{"formula": "tetragonal PdIrRu4Ge2", "sg": "P-4m2", "xc": "hybrid DFT (HSE06)", "atomic volume [Å³/atom]": 13.7}
{"formula": "A15 IrCr3", "case": "P = 15 GPa", "xc": "DFT (LDA)", "atomic volume [Å³/atom]": 11.3, "lab value": "IrCr3 (Pm-3n) at ambient pressure: volume = 12.85 Å³/atom (diffraction)"}